Simulation summary

A neutral Pd vacancy (site 4 of 4) in La2ZrPd9 (space group P4/mmm) (24-atom cell, from the pure elements) was studied in PET-MAD-S 1.6 (machine-learned potential), where its defect formation energy equals 1.84 eV.

a (11-20)-oriented Ti2CSb surface (space group #166) (6.4 Å thick layer) was studied in r2SCAN+rVV10, where its calculated band gap equals 0.00 eV.

Mg3Y3Au2Cu (space group P-62m) was studied in DFT-HSE06, where its density of states within about 0.2 eV of the Fermi level equals 0.627 states/eV per atom.

a (010)-oriented wolframite-type MgMoO4 surface (11.4 Å thick layer) was studied in HISS, where its calculated band gap equals 5.05 eV. When bulk MgMoO4 (C2/m) is measured, the band gap is 4.97 eV (single crystal, optical absorption edge).